Simulation summary

Cs4AuCuAs2 (C2/m), at 2 GPa
functional: r²SCAN
lattice parameter a: 7.683 Å
cell parameter along the b axis: 10.89 Å
lattice parameter c: 6.268 Å
density ρ: 5.967 g/cm^3
average nearest-neighbor distance ⟨d_NN⟩: 2.975 Å
shortest Cs–neighbor distance in the first coordination shell: 3.593 Å

MoW₄ (No. 69), +2.4% axial strain in the [010] direction
functional: r²SCAN
lattice parameter a: 3.146 Å
cell parameter along the b axis: 4.588 Å
lattice parameter c: 22.21 Å
density ρ: 17.22 g/cm^3
average nearest-neighbor distance ⟨d_NN⟩: 2.720 Å
shortest Mo–neighbor distance in the first coordination shell: 2.717 Å

Al₂GaP₂As (No. 119), +1.5% equibiaxial strain in (001)
functional: r²SCAN
lattice parameter a: 3.971 Å
lattice parameter c: 16.37 Å
density ρ: 3.353 g/cm^3
average nearest-neighbor distance ⟨d_NN⟩: 2.398 Å
shortest P–neighbor distance in the first coordination shell: 2.387 Å
maximum distance from P to its first-shell neighbors: 2.394 Å

MgBaAsH (No. 129)
functional: GGA-PBEsol
lattice parameter a: 4.390 Å
lattice parameter c: 9.230 Å
density ρ: 4.436 g/cm^3
average nearest-neighbor distance ⟨d_NN⟩: 2.655 Å

AlB₃N₄ (No. 8)
functional: r2SCAN+rVV10
lattice parameter a: 5.798 Å
cell parameter along the b axis: 2.594 Å
lattice parameter c: 9.132 Å
density ρ: 2.836 g/cm^3
average nearest-neighbor distance ⟨d_NN⟩: 1.512 Å
conventional-cell β: 100.1 degrees

L21 AlFeCo₂, +0.75% axial strain in the [111] direction
functional: r²SCAN
lattice parameter a: 5.668 Å
density ρ: 7.322 g/cm^3
average nearest-neighbor distance ⟨d_NN⟩: 2.449 Å
shortest Al–neighbor distance in the first coordination shell: 2.450 Å
maximum distance from Al to its first-shell neighbors: 2.468 Å
mean transverse strain ε_trans: -0.143 %
expt.: unstrained AlFeCo2 (Fm-3m): a = 5.73 Å (polycrystal, X-ray diffraction)

HgLiFrTeSe (No. 20)
functional: r²SCAN
lattice parameter a: 6.489 Å
cell parameter along the b axis: 15.58 Å
lattice parameter c: 6.456 Å
density ρ: 6.486 g/cm^3
average nearest-neighbor distance ⟨d_NN⟩: 2.964 Å

InIrRuTi (No. 216)
functional: r²SCAN
lattice parameter a: 6.287 Å
density ρ: 12.19 g/cm^3
average nearest-neighbor distance ⟨d_NN⟩: 2.723 Å

PdF4 (Fdd2), +1.6% biaxial strain in the (001) plane
functional: r²SCAN
lattice parameter a: 9.306 Å
cell parameter along the b axis: 9.576 Å
lattice parameter c: 5.667 Å
density ρ: 4.798 g/cm^3
average nearest-neighbor distance ⟨d_NN⟩: 1.887 Å
shortest Pd–neighbor distance in the first coordination shell: 1.843 Å
expt.: PdF4 (Fdd2): a = 9.24, b = 9.339, c = 5.828 Å (diffraction, on the paper's own axes)

Hg4Se3S (Amm2), -3% uniaxial strain along [010]
functional: r²SCAN
lattice parameter a: 4.385 Å
cell parameter along the b axis: 10.32 Å
lattice parameter c: 10.55 Å
density ρ: 7.452 g/cm^3
average nearest-neighbor distance ⟨d_NN⟩: 2.598 Å
shortest S–neighbor distance in the first coordination shell: 2.546 Å

BiNa₂CsBr₆ (No. 146), -1.2% equibiaxial strain in (0001)
functional: r²SCAN
lattice parameter a: 7.574 Å
lattice parameter c: 21.15 Å
density ρ: 4.112 g/cm^3
average nearest-neighbor distance ⟨d_NN⟩: 2.957 Å
shortest Na–neighbor distance in the first coordination shell: 2.931 Å
maximum distance from Na to its first-shell neighbors: 3.063 Å

RhTa₅ (No. 123), -2% equibiaxial strain in (001)
functional: r²SCAN
lattice parameter a: 3.193 Å
lattice parameter c: 9.999 Å
density ρ: 16.42 g/cm^3
average nearest-neighbor distance ⟨d_NN⟩: 2.796 Å
shortest Ta–neighbor distance in the first coordination shell: 2.768 Å
maximum distance from Ta to its first-shell neighbors: 3.412 Å

Zn4SSe3 (P3m1), -0.5% biaxial strain in the (0001) plane
functional: r²SCAN
lattice parameter a: 3.932 Å
lattice parameter c: 13.02 Å
density ρ: 5.054 g/cm^3
average nearest-neighbor distance ⟨d_NN⟩: 2.400 Å
shortest S–neighbor distance in the first coordination shell: 2.336 Å
maximum distance from S to its first-shell neighbors: 2.380 Å

AgLi₃Cl₄ (No. 160), -1% equibiaxial strain in (0001)
functional: r²SCAN
lattice parameter a: 3.874 Å
lattice parameter c: 39.88 Å
density ρ: 2.599 g/cm^3
average nearest-neighbor distance ⟨d_NN⟩: 2.374 Å
shortest Li–neighbor distance in the first coordination shell: 2.347 Å
maximum distance from Li to its first-shell neighbors: 2.381 Å

PbCs₂Cl₂At₂ (No. 139)
functional: r²SCAN
lattice parameter a: 5.732 Å
lattice parameter c: 19.48 Å
density ρ: 5.001 g/cm^3
average nearest-neighbor distance ⟨d_NN⟩: 3.246 Å
shortest Cs–neighbor distance in the first coordination shell: 3.773 Å
maximum distance from Cs to its first-shell neighbors: 4.138 Å

In₂GaZnAu₄Ba₂ (No. 21)
functional: r²SCAN
lattice parameter a: 6.430 Å
cell parameter along the b axis: 11.82 Å
lattice parameter c: 6.505 Å
density ρ: 9.588 g/cm^3
average nearest-neighbor distance ⟨d_NN⟩: 2.893 Å
shortest Ga–neighbor distance in the first coordination shell: 2.732 Å

Zn₃BeS₄ (No. 121)
functional: HSE
lattice parameter a: 5.285 Å
lattice parameter c: 10.53 Å
density ρ: 3.766 g/cm^3
average nearest-neighbor distance ⟨d_NN⟩: 2.208 Å

Ag₃ScAs₂O₈ (No. 12), +1% axial strain in the [010] direction
functional: r²SCAN
lattice parameter a: 9.048 Å
cell parameter along the b axis: 5.792 Å
lattice parameter c: 7.187 Å
density ρ: 5.716 g/cm^3
average nearest-neighbor distance ⟨d_NN⟩: 1.836 Å
shortest Sc–neighbor distance in the first coordination shell: 2.098 Å

GaRhSr (No. 129)
functional: r²SCAN
lattice parameter a: 4.398 Å
lattice parameter c: 7.420 Å
density ρ: 6.022 g/cm^3
average nearest-neighbor distance ⟨d_NN⟩: 2.726 Å
shortest Ga–neighbor distance in the first coordination shell: 2.510 Å
maximum distance from Ga to its first-shell neighbors: 2.510 Å

AlGa₃P₄ (No. 160)
functional: r²SCAN
lattice parameter a: 3.860 Å
lattice parameter c: 37.81 Å
density ρ: 3.675 g/cm^3
average nearest-neighbor distance ⟨d_NN⟩: 2.362 Å

AlGa₂N₃ (No. 156), +3% axial strain in the [0001] direction
functional: r²SCAN
lattice parameter a: 3.139 Å
lattice parameter c: 7.958 Å
density ρ: 5.096 g/cm^3
average nearest-neighbor distance ⟨d_NN⟩: 1.933 Å
shortest Ga–neighbor distance in the first coordination shell: 1.947 Å
maximum distance from Ga to its first-shell neighbors: 2.001 Å

L10 CuAu, -1.6% axial strain in the [001] direction
functional: r²SCAN
remark: doubtful: the k-mesh, or the interpolation on it, may be too coarse
lattice parameter a: 2.828 Å
lattice parameter c: 3.628 Å
maximum distance from Cu to its first-shell neighbors: 2.828 Å
mean transverse strain ε_trans: 0.740 %
expt.: unstrained CuAu (P4/mmm): a = 2.8, c = 3.67 Å (diffraction)

fcc Ag, -1.5% equibiaxial strain in (111)
functional: r²SCAN
lattice parameter a: 4.080 Å
density ρ: 10.55 g/cm^3
average nearest-neighbor distance ⟨d_NN⟩: 2.859 Å
shortest Ag–neighbor distance in the first coordination shell: 2.859 Å
maximum distance from Ag to its first-shell neighbors: 2.911 Å
ε_⊥ (normal to the (111) plane): 1.199 %
expt.: unstrained Ag (Fm-3m): density = 10.5 g/cm³ (bulk); unstrained Ag (fcc, Fm-3m): a = 4.086 Å

Ga2AsSb (P-4m2), +0.75% biaxial strain in the (001) plane
functional: r²SCAN
lattice parameter a: 4.211 Å
lattice parameter c: 11.70 Å
density ρ: 5.381 g/cm^3
average nearest-neighbor distance ⟨d_NN⟩: 2.549 Å
shortest Ga–neighbor distance in the first coordination shell: 2.504 Å
maximum distance from Ga to its first-shell neighbors: 2.625 Å

delafossite CuLaO₂
functional: r²SCAN
lattice parameter a: 3.853 Å
lattice parameter c: 16.89 Å
density ρ: 5.380 g/cm^3
average nearest-neighbor distance ⟨d_NN⟩: 1.958 Å
expt.: a = 3.833, c = 17.092 Å (delafossite)

In2AlPAs2 (Cm)
functional: r²SCAN
lattice parameter a: 13.78 Å
cell parameter along the b axis: 4.165 Å
lattice parameter c: 5.897 Å
density ρ: 4.742 g/cm^3
average nearest-neighbor distance ⟨d_NN⟩: 2.465 Å
mean In–neighbor distance (4 nearest neighbors): 2.606 Å

Mg2C3 (C2/m)
functional: HSE
lattice parameter a: 4.783 Å
cell parameter along the b axis: 4.665 Å
lattice parameter c: 5.008 Å
density ρ: 2.598 g/cm^3
average nearest-neighbor distance ⟨d_NN⟩: 1.684 Å
conventional-cell β: 104.5 degrees
expt.: a = 4.831, b = 4.7 Å (synchrotron powder X-ray diffraction, on the paper's own axes), density = 2.58 g/cm³ (β, monoclinic)

Al₂SrC₂ (No. 164), +2.4% equibiaxial strain in (0001)
functional: r²SCAN
lattice parameter a: 3.603 Å
lattice parameter c: 6.532 Å
density ρ: 3.744 g/cm^3
average nearest-neighbor distance ⟨d_NN⟩: 2.264 Å
shortest Al–neighbor distance in the first coordination shell: 2.114 Å
maximum distance from Al to its first-shell neighbors: 2.134 Å

SrPt2 (Fd-3m)
functional: r²SCAN
lattice parameter a: 7.827 Å
density ρ: 13.23 g/cm^3
average nearest-neighbor distance ⟨d_NN⟩: 2.927 Å
expt.: a = 7.777 Å (powder), density = 13.65 g/cm³ (Cu2Mg type (C15))

MoV2S6 (R-3), +1.6% uniaxial strain along [11-20]
functional: rVV10
lattice parameter a: 5.620 Å
lattice parameter c: 17.59 Å
density ρ: 4.005 g/cm^3
average nearest-neighbor distance ⟨d_NN⟩: 2.384 Å
shortest Mo–neighbor distance in the first coordination shell: 2.436 Å
maximum distance from Mo to its first-shell neighbors: 2.444 Å

Ti4Ni4In2BiSb (I-4), -0.5% biaxial strain in the (001) plane
functional: HSE
lattice parameter a: 5.883 Å
lattice parameter c: 11.90 Å
density ρ: 7.957 g/cm^3
average nearest-neighbor distance ⟨d_NN⟩: 2.532 Å
shortest Ti–neighbor distance in the first coordination shell: 2.505 Å
maximum distance from Ti to its first-shell neighbors: 3.045 Å

SiO₂ (No. 14)
functional: r²SCAN
lattice parameter a: 8.530 Å
cell parameter along the b axis: 4.964 Å
lattice parameter c: 9.827 Å
density ρ: 2.319 g/cm^3
average nearest-neighbor distance ⟨d_NN⟩: 1.611 Å
conventional-cell β: 124.2 degrees
expt.: SiO2 (hexagonal): density = 2650 kg/m³ (298 K)